Crystal & Space group & Functional & Atomic volume [A^3/atom] & measured \\
\hline
Hf2SnGeO8 & I-42m & r2SCAN & 10.8 & - \\
Cu6Sn4Si6P12S & I-43m & r2SCAN & 18.7 & - \\
NaBa2GaSe4 & Pnma & r2SCAN & 30.3 & - \\
S$_{2}$ScTl & P6$_{3}$/mmc & r²SCAN+rVV10 & 22.8 & - \\
palladium dibromide & Pnnm & r2SCAN & 28.8 & PdBr2 (C2/c): volume = 27.39 Å³/atom (diffraction) \\
B$_{2}$C$_{2}$Y & Pbam & PBEsol & 10.3 & - \\
BLiTe$_{2}$ & I$\bar{4}$2d & HSE06 & 23.1 & - \\
Na2AgCu3O6 & C2/m & r²SCAN+U & 11.6 & - \\
Cd$_{2}$MgP$_{2}$ & P3m1 & r²SCAN+rVV10 & 21.9 & - \\
NaPrSnSe3 & P3m1 & r²SCAN+rVV10 & 27.7 & - \\
Ca$_{2}$O$_{8}$Pt$_{3}$ & R$\bar{3}$m & HSE06 & 13.1 & volume = 13.13 Å³/atom (diffraction) \\
HfN$_{5}$Sc$_{4}$ & Immm & r2SCAN & 11.4 & - \\